DFT results

Crystal  Symmetry  experimental value  Functional  Remark  Result
L21 SnVFe2  -  -  vdW-DF3-opt2  -  spin moment of Fe 1.32 μB; spin moment of V 0.00 μB
NdFeO3  Pnma  ordered moment 4.57 μB (for Fe, 43 K)  revPBE  4f moments left out  spin moment of Fe 3.61 μB
Fe2Mo3O8  P63mc  ordered moment 4.61 μB (hexagonal polar, for Fe, 1.7 K, neutron powder diffraction)  MS2  -  spin moment of Fe 3.35 μB; spin moment of Mo 0.02 μB
isoferroplatinum (Pt3Fe)  -  ordered moment 3.3 μB (Cu3Au type, for Fe, 0 K, saturation moment)  r2SCAN0  -  spin moment of Fe 3.97 μB; spin moment of Pt 0.59 μB
rhombohedral BiFeO3  R3c  ordered moment 3.75 μB (R3c, for Fe)  AM05  -  spin moment of Fe 3.40 μB
bcc Fe  Im-3m  ordered moment 2.22 μB (bcc, for Fe, polarised neutron diffraction)  vdW-DF3-opt2  -  spin moment of Fe 2.18 μB
tetragonal FeGe2  I4/mcm  ordered moment 1.2 μB (for Fe)  vdW-DF2  -  spin moment of Fe 1.79 μB
LuFe2O4  R-3m  -  optB86b-vdW  -  spin moment of Fe 3.34 μB
FeO  Fm-3m  ordered moment 4.03 μB (for Fe, for the composition Fe₀.₉₉O, at 8 K, by neutron diffraction, on a powder)  PBE  -  spin moment of Fe 3.32 μB
barium hexaferrite (Fe12BaO19)  -  ordered moment 4.27 μB (single crystal, for Fe, 4 K, single-crystal neutron diffraction)  r2SCAN+D3  D3 may have made this false  spin moment of Fe 3.81 μB; spin moment of O 0.42 μB
orthorhombic Fe2BaSe3  Pnma  ordered moment 2.8 μB (orthorhombic Pnma, powder, for Fe, neutron scattering)  BLYP  -  spin moment of Fe 2.93 μB
fct PtFe  -  ordered moment 2.8 μB (for Fe, by neutron diffraction, on a bulk sample)  PBE  -  spin moment of Fe 2.97 μB; spin moment of Pt 0.38 μB
CaFeSi2O6  C2/c  -  HSEsol  -  spin moment of Fe 3.46 μB
orthoferrite SmFeO3  Pnma  ordered moment 3.692 μB (single crystal, for Fe, single-crystal neutron diffraction at 300 K)  revPBE+D3  4f moments left out  spin moment of Fe 3.56 μB
pyrite FeS2  Pa-3  -  vdW-DF3-opt2  -  spin moment of Fe 0.00 μB
B20 FeGe  P213  ordered moment 1 μB (for Fe)  MS2  -  spin moment of Fe 0.77 μB
cubic Al2FeO4  Fd-3m  -  optB88-vdW  -  spin moment of Fe 3.15 μB
chalcopyrite AgFeSe2  I-42d  -  AM05  -  spin moment of Fe 2.94 μB
K2FeGe3Se8  P21  -  optB86b-vdW  -  spin moment of Fe 3.08 μB
lawrencite (FeCl2)  -  ordered moment 4.4 μB (hexagonal, for Fe, neutron diffraction)  r2SCANh  -  spin moment of Fe 3.60 μB
Fe3Si  Fm-3m  ordered moment 2.2 μB (DO3, for Fe, Fe [B] site, 8 Fe neighbours)  rev-vdW-DF2  -  spin moment of Fe 2.51 μB
berthierite (FeSb2S4)  Pnma  -  r2SCAN+rVV10  -  spin moment of Fe 3.35 μB
inverse spinel Fe2MgO4  Imma  Fe2MgO4 (spinel, Fd-3m): ordered moment 3.89 μB (for Fe, Fe3+ on tetrahedral A site, 14 mol% Mg on A sites, neutron diffraction)  AM05  -  spin moment of Fe 3.23 μB
delafossite FeCuO2  -  ordered moment 4.4 μB (delafosite, for Fe)  revTPSS  -  spin moment of Fe 3.68 μB
filled skutterudite Fe4PrP12  -  -  PBE0  4f moments left out  spin moment of Fe 0.10 μB
θ-Fe4Al13  C2/m  -  r2SCAN+rVV10  -  spin moment of Fe 0.94 μB
L12 PtFe3  Pm-3m  ordered moment 2.7 μB (ordered fcc, for Fe), ordered moment 0.5 μB (Cu3Au type, for Pt, 4.2 K, atomically ordered)  vdW-DF2  -  spin moment of Fe 2.78 μB; spin moment of Pt 0.41 μB
FeSiO3  Pbca  -  MS2  -  spin moment of Fe 3.44 μB
Fe2BP3O12  P63/m  -  r2SCAN+U  -  spin moment of Fe 4.02 μB
tetragonal Fe2Ge3  P-4c2  -  vdW-DF-cx  -  spin moment of Fe 0.00 μB
β-FeSO4  -  FeSO4 (orthorhombic, Cmcm): ordered moment 4.1 μB (for Fe, 4.2 K)  rev-vdW-DF2  -  spin moment of Fe 3.30 μB
orthorhombic FeLuO3  -  FeLuO3 (P63cm): ordered moment 2.84 μB (for Fe, 6 K, neutron diffraction)  RPBE  -  spin moment of Fe 3.60 μB